{"formula": "Cd4BeZnSe2Te4", "sg": "P3m1, No. 156", "xc": "GLLB-SC", "calculated band gap [eV]": 1.04}
{"formula": "ZnTa2O6", "sg": "C2/m, No. 12", "case": "at a pressure of 20 GPa", "xc": "GW (G₀W₀@PBEsol)", "calculated band gap [eV]": 5.20, "measured": "ZnTa2O6 (Pbcn) at ambient pressure: band gap = 4.36 eV"}
{"formula": "GeTiO3", "sg": "R-3, No. 148", "case": "-2% isotropic strain within the (0001) plane", "xc": "HSEsol", "calculated band gap [eV]": 1.93}
{"formula": "ZrMo2SnS8", "sg": "P2, No. 3", "xc": "rev-vdW-DF2", "calculated band gap [eV]": 0.00}
{"formula": "MoSTe", "case": "two-dimensional structure, in-plane strain: -2%, biaxial", "xc": "PBE", "calculated band gap [eV]": 1.20}
{"formula": "ordered W0.5Mo0.5O3", "sg": "Pm, No. 6", "case": "-2.4% uniaxial strain parallel to [010]", "xc": "PBE0@PBE", "calculated band gap [eV]": 3.97}
{"formula": "ordered In0.75Ga0.25N", "sg": "C2/m, No. 12", "xc": "LDA (VWN)", "calculated band gap [eV]": 0.31}
{"formula": "PbHgTe2", "sg": "R-3m", "case": "at 1 GPa", "xc": "vdW-DF-cx", "calculated band gap [eV]": 0.00}
{"formula": "Ba2ZrTiO6", "sg": "I4mm", "case": "on the lattice of Pb2ZrTiO6", "xc": "LDA", "calculated band gap [eV]": 2.35, "measured": "unstrained Ba2ZrTiO6 (alloy, Pm-3m): band gap = 3.3 eV (diffuse reflectance)"}
{"formula": "NbW2MoSe8", "sg": "Pmm2, No. 25", "xc": "PBE", "calculated band gap [eV]": 0.00}
{"formula": "Ga4TeSeS2", "sg": "P3m1, No. 156", "xc": "PBE+D3(BJ)", "remark": "doubtful: the gap is so narrow that the bands may be crossed or inverted", "calculated band gap [eV]": 0.05}
{"formula": "VTaSe4", "sg": "P-6m2, No. 187", "case": "+1.6% (0001) biaxial strain, out-of-plane dimension fixed", "xc": "PBE+D3(BJ)", "calculated band gap [eV]": 0.00}
{"formula": "HfSi", "sg": "P63/mmc", "case": "at 6 GPa", "xc": "PBE", "calculated band gap [eV]": 0.00}
{"formula": "Ga2Al2SnO8", "sg": "C2/m, No. 12", "xc": "PBEsol", "calculated band gap [eV]": 2.88}
{"formula": "WSeS", "case": "two-dimensional structure, uniaxially strained by +2.25% along a shortest lattice vector, transverse dimensions unchanged", "xc": "HSE06@PBE", "calculated band gap [eV]": 2.01}
{"formula": "BeZnSeTe", "sg": "P3m1, No. 156", "xc": "GLLB-SC", "calculated band gap [eV]": 2.32}